{"compound": "hexagonal GaInSeTe", "space_group": "P-6m2", "system": "Ga-site Sn (SnGa), (0001) biaxial strain ε∥ = -0.5% (ordered-cell indexing), 1 of 8 sublattice sites", "method": "optB88-vdW", "remark": "doubtful: it includes the strain energy of another functional's geometry", "substitution energy E_sub [eV]": 1.04}
{"compound": "orthorhombic TaNaO3", "space_group": "Pnma", "expt.": "a = 5.494, b = 7.751, c = 5.513 Å (diffraction, on the paper's own axes), density = 7.127 g/cm³ (single crystal)", "method": "PBE", "unit-cell parameter a [angstrom]": 5.584, "cell parameter along the b axis [angstrom]": 7.861, "c-axis lattice parameter [angstrom]": 5.528, "density [g/cm^3]": 6.896, "average nearest-neighbour interatomic distance [angstrom]": 2.086, "shortest interatomic distance d_min [angstrom]": 1.997}